First-principles data

NaK₂SbO₄ (I4̄); r²SCAN+D3(BJ); calculated minimum vertical band gap 3.525 eV
BiCdBaK₂Sb (I2₁2₁2₁); PBEsol (remark: doubtful: the gap is so narrow that the bands may be crossed or inverted); calculated minimum vertical band gap 0.278 eV
Rb2MgSiS4 (I-42m); PBEsol; calculated minimum vertical band gap 3.603 eV
Zn₂CaK₂Te₄ (C2/m); LDA; calculated minimum vertical band gap 1.246 eV
half-Heusler BiPdSc; rSCAN; calculated minimum vertical band gap 0.600 eV
CdPb₃S₂Se₂ (R3m), -4.5% [112̄0] uniaxial strain; r²SCANh+SOC; calculated minimum vertical band gap 1.159 eV; strain energy 7.022 meV per atom; uniaxial stress (tension positive) -2.298 GPa
KLaTe2 (R-3m); DD-RSH-CAM; calculated minimum vertical band gap 3.231 eV
ordered In₀.₅Ga₀.₅S (Pmn2₁), -2.4% [010] uniaxial strain; WC; calculated minimum vertical band gap 1.940 eV
LiCsGeF₆ (P312), (0001) in-plane biaxial strain of +3%; PBEsol; calculated minimum vertical band gap 6.145 eV
ordered Hf₀.₅Ti₀.₅GeO₄ (Cmm2); LAK; calculated minimum vertical band gap 2.426 eV
CdSiAsP (I212121); HSE06; calculated minimum vertical band gap 1.879 eV
BaPH (R3m); GLLB-SC; calculated minimum vertical band gap 2.463 eV
SnZn₆O₈ (Fm3̄m); B1WC; calculated minimum vertical band gap 2.559 eV
zinc-blende CdTe (F-43m), +2% uniaxial strain along [001]; RS-DDH; calculated minimum vertical band gap 1.247 eV [experiment: unstrained CdTe (F-43m): band gap 1.44 eV]
SnZn4Se4Te (R3m); HISS; calculated minimum vertical band gap 1.894 eV
GaBi3Se3Te3 (Pm); revTPSS; calculated minimum vertical band gap 0.585 eV